DFT results

BaSiN2 in I-42d; DFT-r2SCAN; cell volume per atom: 14.4 Å³ per atom; vs lab value: BaSiN2 (Cmce): volume = 15.09 Å³/atom (150 K, diffraction)
KCu2VO4 in I-42m; DFT-r2SCAN; cell volume per atom: 12.6 Å³ per atom
fluorite-type platinum dialuminide, -3.6% strain applied along the [001] axis; PET-OMAD-S (machine-learned potential); cell volume per atom: 16.9 Å³ per atom; vs lab value: unstrained PtAl2 (Fm-3m): volume = 17.20 Å³/atom (diffraction)
TiPtAu in P4/nmm; vdW-DF2; cell volume per atom: 18.1 Å³ per atom
ZrSnO4 in I-4m2; rigid-ion Morse (force field); cell volume per atom: 13.8 Å³ per atom
BaO4I2 in Ccce; DFT-PBEsol; cell volume per atom: 20.2 Å³ per atom
Sc2PN in P4/mmm, under 1.5 GPa pressure; DFT-r2SCAN; cell volume per atom: 15.1 Å³ per atom
Pb4SnS3TeSe in Imm2; DFT (LDA); cell volume per atom: 26.8 Å³ per atom